Simulation summary

As measured, unstrained Sr2TiO4 (I4/mmm) has a volume of 13.58 Å³/atom (diffraction).
Q: What does PET-MAD-S 1.6 (machine-learned potential) give for Ruddlesden-Popper Sr2TiO4 (I4/mmm) (-0.5% uniaxial strain along [001])?
A: The volume is 13.6 Å³ per atom.

Task: estimate the DFT-PBE result for GaAlN2 (R-3m) (+1.6% uniaxial strain along [0001]).
Answer: volume 9.2 Å³ per atom